Simulation summary

SnNi2Pr2 in Immm, orthorhombic was studied in DFT (r2SCAN), where its volume equals 22 A^3/atom.
Within r2SCAN+rVV10, Be4GaAsTe4 in Pmn21 is found to have a volume of 22 A^3/atom.
PdPtSi in C2/m was studied in DFT (r2SCAN), where its volume equals 15 A^3/atom.
Experimentally, Cr3B4 (Immm) has a volume of 8.20 Å³/atom (diffraction). Cr3B4 in Immm, orthorhombic was studied in DFT (PBE), where its volume equals 8 A^3/atom.
Within DFT (r2SCAN), PtLaP in I4_1md, tetragonal is found to have a volume of 21 A^3/atom.
PoOBr2 in P21/m was studied in r2SCAN+rVV10, where its volume equals 27 A^3/atom.
Within r2SCAN+rVV10, Th4LiSb2Te3 in P6_3/mmc, hexagonal is found to have a volume of 31 A^3/atom.
BeZnLi4O4 in I222, orthorhombic was studied in DFT (r2SCAN), where its volume equals 9 A^3/atom.
Within r2SCAN+rVV10, Cd4SiTe6 in Cc, monoclinic is found to have a volume of 32 A^3/atom.
Within DFT (r2SCAN), Ga3Ni2Ba2Ge in Cm, monoclinic is found to have a volume of 22 A^3/atom.
MoCoP in Pnma was studied in DFT (r2SCAN), where its volume equals 12 A^3/atom.
Within r2SCAN+rVV10, BiHgO2Cl in Cmcm is found to have a volume of 18 A^3/atom.